DFT results

crystal, symmetry, case, method, remark, mean atomic volume [Å^3/atom], lab value
ZrZnCu2Se4, I-4, -, HSE06 hybrid DFT, -, 23.6, -
α-Ti, P63/mmc, +2.4% biaxial strain in the (10-10) plane, HSE06 hybrid DFT, -, 17.7, unstrained Ti (P63/mmc): volume = 17.64 Å³/atom (diffraction)
Al2SrTe4, I422, -1.5% biaxial strain in the (001) plane, r2SCAN meta-GGA, -, 33.1, -
ScTaO4, C2/c, -2.4% biaxial strain in the (001) plane, r2SCAN meta-GGA, -, 10.7, -
CdBeSe2, Cm, at 1 GPa, r2SCAN meta-GGA, -, 22.0, -
TiRh2Sn, I4/mmm, -, GGA-PBEsol, -, 15.3, -
In2Ga2AsP3, R3m, at 2 GPa, HSE06 hybrid DFT, -, 23.2, -
Al2GaN3, Cc, -, PET-OMat-S (machine-learned potential), -, 11.0, -
ordered In0.75Ga0.25As0.75Sb0.25, R3m, -, GGA-PBEsol, -, 28.3, -
La4Cr4SeS, C2/m, -, r2SCAN+rVV10, not the ground state; doubtful, 23.1, -
Sn5Cu, Cmmm, -, PET-OMat-S (machine-learned potential), -, 25.1, -
CuMo5, P4/mmm, -, MACE-MPA-0 (machine-learned potential), -, 15.3, -
LiPd2Sn, Fm-3m, -, HSE06 hybrid DFT, -, 15.6, volume = 15.36 Å³/atom (diffraction)
SrNi2Zn2, Fmmm, -, r2SCAN+rVV10, -, 17.1, -
InHg2AgSe4, I-42m, -1% biaxial strain in the (001) plane, rev-vdW-DF2, -, 29.6, -
In2Ga3P4Sb, R3m, -1.6% biaxial strain in the (0001) plane, PET-MAD-S 1.6 (machine-learned potential), -, 23.5, -